compound; symmetry; system; experimental value; functional; result
C2H6Se6; P21/c; -1% uniaxial strain along [010]; -; HSE06+D3; conduction-band effective mass 1.81 m0
Bi2WO6; Aea2; -2% biaxial strain in the (100) plane; -; DD-RSH-CAM; calculated Eg^dir 3.936 eV
W5Rh; P4/mmm; on the lattice of Cr5Rh; -; SevenNet-0 (machine-learned potential); "elastic stiffness c44 114.3 GPa; ν (Hill average) 0.444; aggregate compressional wave velocity VP 6.186 km/s; polycrystalline transverse sound velocity 1.972 km/s; Debye temperature derived from elastic moduli 288.6 K"
Ga5PSb4; I-4; at 3 GPa; -; CAM-B3LYP; calculated band gap 3.61 eV
BaCu2O2; I41/amd; +1% uniaxial strain along [100]; -; optB88-vdW; calculated Eg^dir 1.260 eV
As4S3Te3; Cm; -; -; rev-vdW-DF2; volume per atom 24.6 Å^3/atom
BaSrLi2S2F2; P4mm; -; -; vdW-DF2; B0 47 GPa
β-HgS; F-43m; -; HgS (F-43m): optical gap = 0.54 eV (film, absorption edge from transmission and reflection); hybrid DFT (HSE06); calculated Eg^dir 0.376 eV